Simulation summary

AgTaW2 (space group Cmm2) | r2SCAN meta-GGA | enthalpy of formation: 0.24 eV/atom
MoRh3 (space group Pm-3m) | MACE-MPA-0 (machine-learned potential) | enthalpy of formation: -0.19 eV/atom
trirutile CoTa2O6, spins ferromagnetic | DFT (PBEsol) | enthalpy of formation: -2.43 eV/atom
WC (space group Cmcm) | LAK (remark: doubtful: it includes the strain energy of another functional's geometry) | enthalpy of formation: 0.47 eV/atom; vs measured: WC (α, P-6m2): formation enthalpy -9.67 kcal/mol (298.15 K)
Ba2PbSnO6 (space group P4/mmm) | r2SCAN meta-GGA (remark: doubtful: it includes the strain energy of another functional's geometry) | enthalpy of formation: -2.21 eV/atom
cubic PbZrO3, started as Pm-3m | SevenNet-l3i5 (machine-learned potential) | enthalpy of formation: -2.38 eV/atom
Ru2Co3Ni3 (space group P4mm) | DFT (PBE) | enthalpy of formation: 0.14 eV/atom
Fe2CoNiB4 (space group Pm) | DFT (PBEsol) | enthalpy of formation: -0.44 eV/atom
Ni6Sn2BiSb (space group Pmm2) | MACE-MPA-0 (machine-learned potential) | enthalpy of formation: -0.10 eV/atom
GeSb2Te4 (space group I-4m2) | DFT (PBE) | enthalpy of formation: 0.01 eV/atom; vs measured: GeSb2Te4 (phase not stated): formation enthalpy -92 kJ/mol
Ti2Ir3Pt3B2 (space group P4mm) | DFT (PBE) | enthalpy of formation: -0.43 eV/atom
YGa3B3 (space group R3m) | MACE-MPA-0 (machine-learned potential) | enthalpy of formation: 0.18 eV/atom
Mg2GeSiN4 (space group Pc) | DFT (PBE) (remark: doubtful: it includes the strain energy of another functional's geometry) | enthalpy of formation: -0.88 eV/atom
CdCu3O4 (space group P3m1) | DFT (PBE) | enthalpy of formation: -0.52 eV/atom
Sc5AlN6 (space group P31m) | DFT (PBE) | enthalpy of formation: -1.70 eV/atom
PtSi (space group Pmmn) | DFT (PBEsol) | enthalpy of formation: -0.69 eV/atom; vs measured: PtSi (Pnma): formation enthalpy -120 kJ/mol (298.15 K)
SmCo12B6 (space group R-3m) | DFT (PBE) | enthalpy of formation: -0.35 eV/atom
MgSn3O4 (space group P4mm) | r2SCAN meta-GGA (remark: doubtful: it includes the strain energy of another functional's geometry) | enthalpy of formation: -1.63 eV/atom
36R-ZnS | PET-OMat-S (machine-learned potential) | enthalpy of formation: -0.82 eV/atom; vs measured: ZnS (zinc blende, F-43m): formation enthalpy -49.2 kcal/mol (298 K)
ReSSe (space group R3m) | PBE+D3(BJ) | enthalpy of formation: -0.27 eV/atom
ordered Sn0.75Si0.25O2 (space group Cmmm) | DFT-LDA (remark: doubtful: it includes the strain energy of another functional's geometry) | enthalpy of formation: -2.20 eV/atom
PdNiSi4 (space group R-3m) | WC | enthalpy of formation: -0.30 eV/atom
Sm8CoGa3 (space group P6_3mc) | DFT (PBE) | enthalpy of formation: -0.36 eV/atom
SnSi2O6 (space group C222) | DFT (PBE) | enthalpy of formation: -2.28 eV/atom
Pb2FeN2 (space group I4/mmm) | DFT (PBEsol) (remark: not the ground state) | enthalpy of formation: 0.59 eV/atom
Li2La2SnSi2 (space group Cmc2_1) | DFT (PBEsol) | enthalpy of formation: -0.61 eV/atom
NbMoN2 (space group P-3m1) | DFT (PBEsol) | enthalpy of formation: -0.93 eV/atom
AuCuP (space group P4/nmm) | DFT (PBEsol) | enthalpy of formation: 0.21 eV/atom
ScNbO4 (space group Pmc2_1) | MACE-MPA-0 (machine-learned potential) | enthalpy of formation: -3.11 eV/atom
GeSi2N4 (space group R3m) | rev-vdW-DF2 | enthalpy of formation: -0.75 eV/atom
ordered Ta0.5Nb0.5Si (space group Immm) | DFT (PBEsol) | enthalpy of formation: -0.35 eV/atom
L12-ordered Au3Ag | DFT (PBEsol) | enthalpy of formation: -0.05 eV/atom